Computed values

* GePS<sub>3</sub> (Pc): vdW-DF2 hole mass (harmonic mean over directions) 1.444 m_e
* Ta3NbC4 (R-3m), +3% biaxial strain in the (0001) plane: DFT-PBE computed band gap 0.00 eV
* Co<sub>6</sub>Zr<sub>7</sub> (R-3m): MACE-MPA-0 (machine-learned potential) elastic constant C44 23.41 GPa, Poisson's ratio (Hill average) 0.364, longitudinal speed of sound in a polycrystal 4.981 km/s, transverse speed of sound in a polycrystal 2.305 km/s, elastic Debye temperature 303.6 K
* copper iodide (P4/nmm), under uniaxial strain of +1% in the [110] direction: optB88-vdW volume 26.9 Å³/atom [experiment: unstrained CuI (F-43m): volume = 29.08 Å³/atom (diffraction)]
* ScSnSbTe<sub>4</sub>, two-dimensional structure: DFT-PBE (remark: doubtful) electron affinity 3.86 eV
* Sn<sub>4</sub>CuAg<sub>3</sub> (P-3m1): PET-OMat-S (machine-learned potential) volume 23.0 Å³/atom
* beta-quartz silica: DFT-PBEsol lattice constant a 5.086 Å, lattice constant c 5.566 Å, density 2.400 g/cm³, mean distance to the nearest neighbour 1.617 Å, shortest distance from Si to its first shell of neighbours 1.617 Å, longest distance from Si to its first shell of neighbours 1.617 Å [experiment: a = 5.02, c = 5.48 Å (high-quartz, high-temperature form), density = 2.53 g/cm³ (β-quartz)]
* MgCd2STe2 (Imm2): DFT (LDA) volume 28.9 Å³/atom
* Be<sub>2</sub>MgP<sub>2</sub> (P-3m1), fixed MgBe<sub>2</sub>As<sub>2</sub> cell: GW (G0W0 from PBE) computed band gap 1.60 eV
* NiMoWTa (F-43m): EAM (force field) lowest optical phonon at the zone centre (negative if imaginary) 160.6 cm⁻¹
* PTO (Pm-3m), fixed PbSnO<sub>3</sub> cell: r2SCANh computed smallest direct gap 2.717 eV
* CoSr<sub>2</sub>TeO<sub>6</sub> (I4/m): MACE-MPA-0 (machine-learned potential) lowest optical phonon at the zone centre (negative if imaginary) -52.09 cm⁻¹
* 3C-silicon carbide, under uniaxial strain of +2.4% in the [110] direction: DFT-r2SCAN volume 10.5 Å³/atom [experiment: unstrained SiC (F-43m): volume = 10.35 Å³/atom (diffraction)]
* cubic zirconium dioxide, at a pressure of 6 GPa: DFT-r2SCAN static dielectric constant 34.4 [experiment: ZrO2 (cubic, Fm-3m) at ambient pressure: static permittivity = 27.2]
* MoS2, sheet, +1.5% uniaxial strain along a shortest lattice vector: GFN1-xTB (tight binding) electron effective mass 0.52 m_e
* zincblende cadmium sulphide: DFT-PBEsol volume 24.8 Å³/atom [experiment: volume = 24.81 Å³/atom (diffraction)]
* MoSeTe (P6<sub>3</sub>mc): PBE+D2 computed band gap 0.64 eV
* PdPtRuMn (Pmmm): DFT (LDA) (remark: not the ground state) computed band gap 0.00 eV
* Co3NiSi8 (C2/m), -1% biaxial strain in the (001) plane: GFN1-xTB (tight binding) energy relative to the unstrained cell 1.372 meV/atom, mean in-plane stress, positive in tension -1.582 GPa
* NbTaO<sub>5</sub> (P2<sub>1</sub>/m): DFT-HSE06 computed smallest direct gap 3.573 eV
* BaGa2As2 (P21/c), +2.4% biaxial strain in the (001) plane: DFT-PBE longest distance from As to its first shell of neighbours 2.632 Å, strain normal to the (001) plane -2.317 %
* TaTiN<sub>2</sub> (P4/mmm), +3% equibiaxial strain in (001): PET-OMat-S (machine-learned potential) energy relative to the unstrained cell 35.20 meV/atom, mean in-plane stress, positive in tension 16.98 GPa
* ZrTe2, sheet, +3% biaxial strain in its plane: PET-OMAD-S (machine-learned potential) lowest optical phonon at the zone centre (negative if imaginary) 98.25 cm⁻¹
* body-centered tetragonal indium: DFT-r2SCAN density of states within about 0.2 eV of the Fermi level 0.416 states/eV per atom, mean Fermi velocity 15.97 10⁵ m/s